Computed values

vdW-DF2 run on TaMoCN (space group P-6) (remark: doubtful: it includes the strain energy of another functional's geometry) finished: enthalpy of formation = -0.50 eV/atom
GLLB-SC run on monoclinic Cs2 F2 Ga1 H4 Li1 (space group C2/m, #12), +1% uniaxial deformation along [001] finished: electron effective mass m* = 0.68 m₀
SevenNet-l3i5 (machine-learned potential) run on trigonal Al1 B1 N2 (space group P3m1, #156), -3.6% biaxial strain parallel to (0001), zero out-of-plane strain finished: elastic strain energy = 41.61 meV atom⁻¹, average in-plane stress (tensile positive) = -23.76 GPa
SevenNet-0 (machine-learned potential) run on orthorhombic vanadium pentoxide (space group Pmmn, #59), -1.5% isotropic strain within the (100) plane (remark: doubtful: it relaxed to a cell whose proportions differ from the given one's by over 8%) finished: volume per atom = 14.1 A^3/atom [experiment: unstrained V2O5 (Pmmn): volume 12.91 Å³/atom (diffraction)]
r2SCAN run on Mo2N (space group I41/amd), +2% biaxial strain in the (001) plane finished: volume per atom = 12.2 A^3/atom [experiment: unstrained Mo2N (I41/amd): volume 11.76 Å³/atom (diffraction)]
r2SCAN run on face-centered tetragonal indium finished: DOS within ~0.2 eV of E_F = 0.447 states/eV per atom, mean carrier speed at the Fermi energy = 15.59 10⁵ m/s, elastic stiffness c11 = 36.18 GPa, elastic stiffness c12 = 40.89 GPa, elastic stiffness c13 = 45.83 GPa, elastic stiffness c33 = 39.90 GPa [experiment: C11 44.5 GPa (single crystal, 293 K), C12 39.5 GPa (single crystal, 293 K), C13 40.5 GPa (single crystal, 293 K), C33 44.4 GPa (single crystal, 293 K)]
MS2 run on cubic Ga2 Li1 Pd1 (space group Fm-3m, #225), external pressure of 5 GPa finished: volume per atom = 13.5 A^3/atom [experiment: Ga2 Li1 Pd1 (Fm-3m) at ambient pressure: volume 13.87 Å³/atom (diffraction)]
PBE run on cubic Ba1 Bi1 Pt1 (space group P2_13, #198) finished: volume per atom = 33.9 A^3/atom